DFT results

compound  symmetry  case  functional  result  experiment
GaAsSiSe  P3m1  -  HSE06+D3(BJ)  calculated minimum direct band gap 1.726 eV; direction-averaged hole mass m_h (harmonic mean) 0.249 mₑ  -
wurtzite GaP  -  +1.6% uniaxial deformation along [11-20]  DFT (LDA)  calculated minimum direct band gap 1.105 eV  GaP (P63mc): band gap = 2.19 eV (nanostructure, film, 10 K, photoluminescence excitation)